First-principles data

lithium radium lead selenide Li2RaPbSe4 (space group I-42m), lattice fixed to that of Li2RaGeSe4
functional: DFT (r2SCAN)
remark: doubtful
static εr: 10.5

wolframite-type NiMoO4 (space group P2/c)
functional: HSE12s
remark: not the ground state
largest local magnetic moment (spin contribution): 1.803 μ_B
experiment: NiMoO4 (C2/m): ordered moment 1.62 μB (for Ni, 1.5 K, neutron powder diffraction)

beta-HgS (space group F-43m), +1% biaxial strain in the (001) plane
functional: LDA+SOC
remark: doubtful: so small a gap may close between the k-points
calculated band gap Eg: 0.04 eV
experiment: HgS (F-43m): optical gap 0.54 eV (film, absorption edge from transmission and reflection)

MoGeSi (space group Cmmm)
functional: DFT (LDA)
electronic density of states near the Fermi level (within about 0.2 eV): 0.134 states/eV per atom